DFT results

compound; symmetry; system; method; remark; result; measured
cesium chloride; No. 221; -1.5% biaxial strain in the (110) plane; AM05; -; cell volume per atom 34.5 A^3/atom; unstrained CsCl (Pm-3m): volume = 34.84 Å³/atom (diffraction)
Ni4NbGe3; No. 6; -; PET-OMat-S (machine-learned potential); -; incompressibility 142 GPa; -
Ge2As2Te5; P-3m1; +1% uniaxial strain along [11-20]; rev-vdW-DF2; -; "ΔE vs. the undeformed cell 0.579 meV atom⁻¹; applied uniaxial stress (σ > 0 for tension) 0.708 GPa"; -
CuPt-ordered GaP0.5As0.5; -; -; rSCAN; -; formation energy per atom -0.48 eV/atom; -
HgCdSeTe; No. 25; -4.5% biaxial strain in the (010) plane; DFT (r2SCAN); -; "ΔE vs. the undeformed cell 28.13 meV atom⁻¹; mean in-plane stress σ_∥ (positive = tensile) -3.001 GPa"; -
scandium tantalate; No. 115; -; DFT (PBEsol); -; formation energy per atom -3.17 eV/atom; -
LiPt2InF8; No. 97; -; DFT (PBE); -; cell volume per atom 12.9 A^3/atom; -
Cs4PbCl6; R-3c; -2.4% biaxial strain in the (11-20) plane; DFT (PBE); doubtful; directionally averaged hole effective mass (harmonic mean) 4.660 mₑ; -
HfTi2VO8; No. 35; -; DFT (PBE); doubtful; "electronic density of states near the Fermi level (within about 0.4 eV) 0.249 states/eV per atom; spin polarisation of the electronic states near the Fermi level 91.60 %"; -
Ba4WMn3O12; No. 229; -; DFT (r2SCAN); -; largest on-site spin moment 3.570 Bohr magnetons; -
BaCaZr2O6; No. 6; -; DFT (PBEsol); -; conduction-band effective mass 0.57 mₑ; -
LiPd; No. 166; -; SevenNet-l3i5 (machine-learned potential); -; formation energy per atom -0.44 eV/atom; -